Simulation summary

Crystal; Space group; Case; Functional; Volume [Å³/atom]; measured
monoclinic Au2NiPdSi4; Pm, no. 6; -; PBEsol; 14.9; -
trigonal C2NbSiTa2; P-3m1, no. 164; -; MACE-MPA-0 (machine-learned potential); 13.3; -
Y2ScAlO6; Fm-3m; at 20 GPa; MACE-MPA-0 (machine-learned potential); 10.5; -
monoclinic Ga8ScTaTi4; C2/m, no. 12; -; PET-MAD-S 1.6 (machine-learned potential); 16.3; -
hexagonal CdS; P63mc, no. 186; -; SevenNet-0+D3(BJ) (machine-learned potential); 25.3; CdS (F-43m): volume = 24.81 Å³/atom (diffraction)
orthorhombic O4SiTi; Pmma, no. 51; -; PBE; 20.8; -
trigonal MoS2Se2W; P3m1, no. 156; -; PBE+D3(BJ); 18.5; -
rhombohedral Co2NiRu2; R3m, no. 160; -; SevenNet-l3i5 (machine-learned potential); 12.4; -
rhombohedral AuNiS2; R-3m, no. 166; -; PET-OMat-S (machine-learned potential); 17.7; -
orthorhombic NbSb2Ta; Imm2, no. 44; -; PBEsol; 21.0; -
tetragonal AgLaOSe; I41md, no. 109; under 2 GPa pressure; PET-MAD-S 1.6+D3(BJ) (machine-learned potential); 19.4; -
Ga3AlP2As2; Amm2; +1.2% uniaxial strain along [010]; PET-OMat-S+D3(BJ) (machine-learned potential); 21.6; -
tetragonal As2Ta; I4/mmm, no. 139; -; PBE+D3(BJ); 16.3; -
rhombohedral Bi2Ge2Te5; R3m, no. 160; ε_biax = +1.5% in the (0001) plane; rev-vdW-DF2; 32.4; -
tetragonal Hf2N5NbZr2; I4/mmm, no. 139; -; PET-OMat-S (machine-learned potential); 11.7; -
orthorhombic As2Ga3P; Imm2, no. 44; -; LDA; 21.2; -